{"compound": "monoclinic pentalithium gallate", "space_group": "#10", "system": "at the lattice parameters of Li5InO4", "method": "GW (G0W0 from r2SCAN)", "calculated Eg [eV]": 5.42}
{"compound": "antiperovskite Ni3ZnC", "system": "(001) biaxial strain, ε = +0.8%", "method": "r2SCAN-L", "calculated Eg [eV]": 0.00}
{"compound": "Ga2SiSe", "space_group": "I-42d", "system": "+0.5% biaxial strain in the (100) plane", "method": "TASK", "calculated Eg [eV]": 1.87}
{"compound": "orthorhombic LaSbS2F2", "space_group": "#31", "method": "HSE06+D3(BJ)", "calculated Eg [eV]": 2.65}
{"compound": "tetragonal Ba2AgCuTe2F2", "space_group": "#115", "method": "M06-2X", "calculated Eg [eV]": 5.11}
{"compound": "monoclinic Sr2CaPbTe4", "space_group": "#10", "system": "uniaxially strained by +1% along [001]", "method": "GW (G0W0 from r2SCAN)", "calculated Eg [eV]": 2.98}
{"compound": "tetragonal chromium disilicide", "space_group": "#123", "method": "rVV10", "remark": "not the ground state", "calculated Eg [eV]": 0.00, "lab value": "CrSi2 (C40 hexagonal, P6222): band gap = 0.35 eV (indirect)"}
{"compound": "tetragonal ZrTiPt", "space_group": "#107", "method": "DFT (LDA)", "calculated Eg [eV]": 0.00}
{"compound": "orthorhombic HfNi5", "space_group": "#65", "system": "(100) biaxial strain, ε = +3%", "method": "DFT-HSE06", "calculated Eg [eV]": 0.00}
{"compound": "cubic ScZrGe4", "space_group": "#216", "method": "DFT (LDA)", "calculated Eg [eV]": 0.00}
{"compound": "tetragonal Ag2HgSiS4", "space_group": "#121", "method": "DFT-HSE06", "calculated Eg [eV]": 1.53}
{"compound": "monoclinic zirconium trisulfide", "space_group": "#11", "system": "uniaxially strained by +0.75% along [100]", "method": "rev-vdW-DF2", "calculated Eg [eV]": 1.05, "lab value": "unstrained ZrS3 (ZrSe3 type, P21/m): optical gap = 2.08 eV (single crystal, indirect exciton gap, E perpendicular to b, optical absorption)"}
{"compound": "tetragonal Ag2HgSnSe4", "space_group": "#121", "method": "DFT-HSE06", "calculated Eg [eV]": 0.43}
{"compound": "rhombohedral Ca2IrNi", "space_group": "#160", "method": "HSE06+D3(BJ)", "calculated Eg [eV]": 0.00}
{"compound": "tetragonal ScAl4N5", "space_group": "#119", "system": "uniaxially strained by -2.25% along [100]", "method": "rVV10", "calculated Eg [eV]": 2.57, "lab value": "Sc0.20Al0.80N (wurtzite, P63mc): band gap = 5.4 eV (film, optical absorption)"}
{"compound": "ScSbSe3", "space_group": "P21/m", "system": "+2% uniaxial strain along [100]", "method": "DD-RSH-CAM", "calculated Eg [eV]": 1.21}